GGA-PBE run on ordered Sn0.375Si0.625 [No. 215] finished: formation energy = 0.1 eV per atom
r²SCAN run on La3VO6 [P-62m] finished: a-axis length = 7.217 Å, cell length c = 4.462 Å, crystallographic density D_x = 4.650 g cm⁻³, mean nearest-neighbour distance = 2.137 Å, average distance d_avg from V to the 3 nearest atoms = 1.867 Å
optB88-vdW run on Sb2SeTe2 [No. 160], sheet, number of layers: 1 (remark: doubtful) finished: electron affinity χ = 4.3 eV
HSE06@PBE run on rhombohedral germanium(II) selenide finished: calculated minimum direct band gap = 0.580 eV [observed: GeSe (Pnma): smallest direct gap 1.15 eV (single crystal, room-temperature absorption)]
GGA-PBEsol run on ZrS2, sheet finished: electron affinity χ = 5.4 eV
GGA-PBEsol run on LaCN2Cl(010) [No. 11], thickness t = 6.0 Å finished: E_vac − E_VBM = 5.7 eV
GGA-PBE run on C54 titanium disilicide(010) [No. 70], thickness t = 6.1 Å finished: work function φ = 4.7 eV [observed: TiSi2 (Fddd): work function 3.95 eV]
GGA-PBEsol run on ScInO3 [No. 155], neutral In-site vacancy, 40-atom supercell finished: avg. 1NN radial relaxation around the defect (+ outward, − inward) = 0.207 Å, displacement d_max of the most displaced host atom = 0.268 Å
GGA-PBEsol run on TiW2CN2 [No. 187] finished: density of electronic states g(E) within roughly 0.4 eV on either side of the Fermi level = 0.239 states/eV per atom
GGA-PBE run on ordered Sn0.8Ge0.2Se0.2Te0.8(11-20) [No. 160], thickness t = 4.4 Å finished: surface energy σ = 0.2 J m-2
GGA-PBE run on MgZn2S2Se(11-20) [No. 156], thickness t = 7.9 Å finished: mean nearest-neighbour distance = 2.351 Å, height difference between the highest and lowest nuclei in the film = 6.774 Å, minimum atomic pair distance r_min = 2.275 Å
GGA-PBE run on vanadium monoboride, (001) film, around 9 angstroms thick, outermost vanadium swapped out for tungsten finished: work function φ = 4.3 eV
optB88-vdW run on Hf2SnS6 [No. 12], sheet, number of layers: 1 finished: formation energy = -1.3 eV per atom
GGA-PBE run on WSTe [No. 164], sheet, 5L (remark: doubtful: the gap is so narrow that the bands may be inverted) finished: conduction-band effective mass = 0.68 mₑ
optB88-vdW run on ScTaS6 [No. 6], sheet, number of layers: 1 finished: energy of cleavage = 0.5 J m-2
r²SCAN+rVV10 run on BiSbSeTe2 [No. 12], sheet, 2L finished: electron affinity χ = 4.5 eV
GGA-PBEsol run on PbSi2C3 [No. 186], neutral C-site vacancy (next to 4 Si), 36-atom supercell finished: avg. 1NN radial relaxation around the defect (+ outward, − inward) = 0.017 Å, displacement d_max of the most displaced host atom = 0.243 Å
r²SCAN run on FeNiB(010) [No. 46], thickness t = 7.5 Å finished: density of electronic states g(E) within roughly 0.2 eV on either side of the Fermi level = 0.486 states/eV per atom, spin polarization near the Fermi level = -53.91 %, maximum local spin moment = 2.756 μ_B
GGA-PBEsol run on Mo3Ru3Co(11-20) [No. 160], thickness t = 4.0 Å finished: surface energy σ = 2.8 J m-2
r²SCAN run on B31 nickel monosilicide(001), thickness t = 11.2 Å (remark: doubtful: it includes the strain energy of another functional's geometry) finished: surface energy σ = 2.0 J m-2
MACE-MPA-0+D3(BJ) (machine-learned potential) run on ordered Mg2Si0.5Ge0.5(101) [No. 123], thickness t = 7.2 Å finished: surface energy σ = 0.9 J m-2
GGA-PBE run on hcp Cu [P63/mmc], (0001) surface, 12.3 Å film finished: density of electronic states g(E) within roughly 0.2 eV on either side of the Fermi level = 0.343 states/eV per atom
r²SCAN run on HfTa2ZrNbC5 [Imm2], (010) surface, 9.0 Å film (remark: doubtful: it includes the strain energy of another functional's geometry) finished: surface energy σ = 1.5 J m-2
optB88-vdW run on ordered W0.5Mo0.5O2 [No. 187] finished: calculated max. energy gap near E_F = 0.450 eV, calculated energy gap between occupied and unoccupied states = 0.450 eV
DFT-LDA run on boron monophosphide [No. 187], sheet, number of layers: 1 finished: energy of cleavage = 0.2 J m-2
SevenNet-l3i5+D3(BJ) (machine-learned potential) run on Sn3S5Se [No. 156] finished: shear modulus (VRH average) = 18.86 GPa, Hill-averaged Young's modulus = 48.04 GPa, elastic tensor component C11 = 110.0 GPa, elastic tensor component C12 = 41.90 GPa, elastic tensor component C13 = 15.03 GPa, elastic tensor component C33 = 29.99 GPa
r²SCAN run on Ba3SrTa2O9 [No. 164] finished: average volume per atom = 16 Å^3/atom [observed: Ba3SrTa2O9 (P63/mmc): volume 16.34 Å³/atom (diffraction)]
HSE06@PBE run on ordered InSe0.5S0.5 [No. 31], neutral S-on-Se antisite defect, 32-atom supercell (remark: doubtful) finished: calculated max. energy gap near E_F = 1.458 eV, calculated energy gap between occupied and unoccupied states = 1.458 eV
GGA-PBE run on L10 iron platinum(110), thickness t = 7.6 Å (remark: doubtful) finished: spin polarization near the Fermi level = -51.68 %
GGA-PBE run on BiSb7Te3Se3 [No. 8] finished: formation energy = -0.1 eV per atom
r²SCAN+rVV10+SOC run on SnPtS2Se2 [No. 12], sheet, 3L (remark: doubtful) finished: conduction-band effective mass = 0.53 mₑ
revPBE run on diantimony trisulfide [No. 166], sheet, 2L finished: electron affinity χ = 5.0 eV